| formula | symmetry | system | theory | remark | result | expt. |
|---|---|---|---|---|---|---|
| AgGaS2 | P3m1 | - | SCAN+rVV10 | - | calculated E_gap 1.14 eV | AgGaS2 (I-42d): band gap 2.7 eV (77 K, photoluminescence excitation) |
| CuAl2-type FeGe₂ | - | +0.75% uniaxial strain along [001] | r²SCAN-L | - | electronic DOS in a window of about ±0.2 eV centered on the Fermi energy 0.431 states/eV per atom; degree of spin polarisation around EF 0.00 %; largest on-site spin moment 1.525 μB | unstrained FeGe2 (I4/mcm): ordered moment 1 μB (for Fe, 4.2 K, approximate) |
| Sr3Al | P4/mmm | - | PET-OMat-S (machine-learned potential) | without LO-TO splitting | maximum zone-center phonon frequency (no LO-TO splitting) 165 cm^-1 | - |
| O₆PdSb₂Sr | R3, #146 | - | MACE-MPA-0 (machine-learned potential) | - | wavenumber of the lowest-lying optical phonon at the Brillouin zone centre (negative if imaginary) 79.67 cm^-1 | - |
| Co₂GeNi₂Si | P4/mmm, #123 | - | PBEsol+DMFT | - | largest long-lived d-shell local moment in the paramagnetic state 0.257 μB; instantaneous d-shell moment (maximum over sites) 1.400 μB; mass enhancement m*/m 1.470 | - |
| CuO₇S₂Ta | Cmcm, #63 | - | r²SCAN+D3(BJ) | - | calculated E_gap 0.87 eV | - |
| Cd₂Hg₂MgSe₅ | C222₁, #20 | - | DFT-PBEsol | doubtful: it relaxed to a cell whose proportions differ from the given one's by over 8% | E_form -0.54 eV atom⁻¹ | - |
| C₂₀H₁₇N₃O₃ | P1, #1 | at 0.5 GPa | HSE06+D3(BJ) | - | calculated E_gap 4.07 eV | - |
| Li₃O₄U | Cmmm, #65 | - | DFT-PBEsol | - | crystallographic density Dx 6.156 g/cm^3; mean nearest-neighbour distance 2.005 Å | - |
| Ge₄O₉Pb | C2, #5 | - | DFT-HSE06 | - | Debye temperature (elastic) 417.8 K | - |
| Ca2HfNb3Ir4 | C222 | at 6 GPa | DFT-PBEsol | - | electronic DOS in a window of about ±0.2 eV centered on the Fermi energy 0.372 states/eV per atom | - |
| HfO₈Ti₂V | C222, #21 | -0.8% biaxial strain in the (100) plane | DFT (LDA) | - | electronic DOS in a window of about ±0.4 eV centered on the Fermi energy 0.333 states/eV per atom; degree of spin polarisation around EF 84.25 %; largest on-site spin moment 0.854 μB | - |
| GaNiZr₄ | P4/mcc, #124 | at 12 GPa | DFT-PBEsol | - | atomic volume 17.2 Å^3/atom | - |
| CFe₂LaSi₂Y | Cm, #8 | - | DFT-HSE06 | - | atomic volume 16.2 Å^3/atom | - |
| BaCaSbBr | R-3m | - | DFT-PBEsol | - | bulk modulus K 31 GPa | - |
| F₆HfV | Fm-3m, #225 | - | DFT-PBEsol | - | E_form -3.32 eV atom⁻¹ | - |